When LiGeNbO<sub>5</sub> (No. 62) (uniaxially strained by -0.5% along [100]) is calculated with PBE, the average volume per atom is 13 Å^3/atom. As measured, unstrained LiGeNbO5 (Pnma) has a volume of 12.18 Å³/atom (diffraction).